Calculated properties

crystal, space group, system, experiment, functional, remark, result
Ba3OTe2, P4/nmm, -, -, HSE06, -, theoretical band gap 2.50 eV
Mn3CoSi (manganese cobalt silicide), "P213, No. 198", (2 1 1) surface, -, r2SCAN, -, surface energy 2.03 J/m2
La3HfSb5, P63/mcm, (11-20) surface, -, r2SCAN, -, surface energy 0.71 J/m2
TlHo5Te4 (thallium holmium telluride), "I4/m, No. 87", -, -, "r2SCAN, for the best-conducting or the mean polarisation", above a zero of ε1 at 1.05 eV that is too damped to count, energy of the lowest plasmon for the best-conducting or the mean polarisation 16.04 eV
Sc4TiN4 (scandium titanium nitride), "I4/m, No. 87", -, -, r2SCAN, -, density 4.26 g/cm³; energy above competing phases 69 meV/atom; cohesive energy 6.32 eV/atom; states at Fermi level 0.34 per eV per atom
Ca2LaRuO6 (calcium lanthanum ruthenium oxide), "P21, No. 4", -, -, r2SCAN, -, magnetic moment 0.00 μB/atom
AgAsS2, R-3, -, -, "a photodiode's simulation (drift-diffusion, with HSE06's gap and AMSET on r2SCAN's bands)", "for evenly absorbed light, since the calculation absorbs none", photodiode bandwidth 2.98 GHz; saturation current density 1072.7 A/cm²
Ca4In3Ge4 (calcium indium germanide), "C2/m, No. 12", (0 0 1) surface, -, r2SCAN+rVV10, -, surface energy 0.83 J/m2
Sc3GeAs2, "Immm, No. 71", -, -, r2SCAN, -, theoretical band gap 0.00 eV
CdBeSe2, I-42d, -, -, "derived from AMSET without the carriers' screening of phonons (r2SCAN's bands fitted to HSE06's, with spin-orbit coupling), and from the phonons' Boltzmann equation (r2SCAN)", -, peak figure of merit with electrons at 900 K for the lattice scaled from 300 K 0.164
(0 1 1)-oriented SrLaMgTaO6 surface, "Pc, No. 7", -, -, r2SCAN+rVV10, -, surface energy 1.70 J/m2
zinc-blende GaAs, F-43m, -, "thermal conductivity = 0.46 W/(cm K), or 46 W/(m K) (high resistivity), thermal conductivity = 0.46 W/(cm K) (300 K)", r2SCAN, -, lattice thermal conductivity along a at 300 K by the Boltzmann equation in r2SCAN 44.24 W/(m K); lattice thermal conductivity along b at 300 K by the Boltzmann equation in r2SCAN 44.24 W/(m K); lattice thermal conductivity along c at 300 K by the Boltzmann equation in r2SCAN 44.24 W/(m K); free path beyond which half of the heat is carried at 300 K by the Boltzmann equation in r2SCAN 181.9 nm; mean lattice thermal conductivity with one isotope of each element at 300 K by the Boltzmann equation in r2SCAN 45.28 W/(m K); share of the heat-carrying phonons' scattering that is by four-phonon collisions at 300 K by the Boltzmann equation in r2SCAN 10.3 %
(0 2 1)-oriented orthorhombic perovskite scandium chromite surface, -, -, -, r2SCAN+U, -, surface energy 1.91 J/m2
LaCu3Si2 (lanthanum copper silicide), "C2/m, No. 12", -, -, r2SCAN, -, bulk modulus 113 GPa
MoO2, Pnma, -, MoO2 (P21/c): volume = 10.83 Å³/atom (diffraction), r2SCAN+U, -, volume 11.9 Å³/atom
Li2B2S5, Cmcm, -, -, r2SCAN, -, magnetic moment 0.00 μB/atom
Ti3Mo3B4 (titanium molybdenum boride), "Amm2, No. 38", (1 0 2) surface, -, r2SCAN, -, surface energy 3.31 J/m2
CuAlP2S6, "R3, No. 146", -, -, r2SCAN+rVV10, -, theoretical band gap 2.51 eV
orthorhombic calcium titanate, -, -, thermal conductivity = 0.0439 W/(cm K) (335.2 K), HSE06, -, lattice thermal conductivity along a at 300 K by the Boltzmann equation in HSE06 3.17 W/(m K); lattice thermal conductivity along b at 300 K by the Boltzmann equation in HSE06 2.88 W/(m K); lattice thermal conductivity along c at 300 K by the Boltzmann equation in HSE06 2.90 W/(m K); free path beyond which half of the heat is carried at 300 K by the Boltzmann equation in HSE06 1.2 nm; mean lattice thermal conductivity with one isotope of each element at 300 K by the Boltzmann equation in HSE06 3.00 W/(m K); share of the heat-carrying phonons' scattering that is by four-phonon collisions at 300 K by the Boltzmann equation in HSE06 21.8 %
Cu2HgSiSeS3, "Pmn21, No. 31", -, -, r2SCANh, -, "electronic permittivity 7.40; lowest optical vibration at Γ 32 cm⁻¹; highest vibration at Γ, with the longitudinal shift 536 cm⁻¹"
Ra2Sc2O5, Pbam, -, -, r2SCAN, -, lattice thermal conductivity in its best direction at 300 K by the Boltzmann equation in r2SCAN 5.35 W/(m K)
La4Zn2O (lanthanum zinc oxide), "I4/mmm, No. 139", -, -, r2SCAN, -, ratio of the second-greatest to the greatest of the three principal plasma energies 0.98; share of sunlight that a flat surface absorbs 42 %; transmittance of daylight through a film 200 nm thick 0.00 %; plasmonic quality −ε1/ε2 at 555 nm 0.36; reflectance at 555 nm 61 %; contrast of the reflectance between polarisations at 555 nm 1 points
Li2ZnSiSe4, I-4, -, -, r2SCANh, -, volume 22.6 Å³/atom
RaSi6N8, "Imm2, No. 44", -, -, r2SCAN, -, volume 12.1 Å³/atom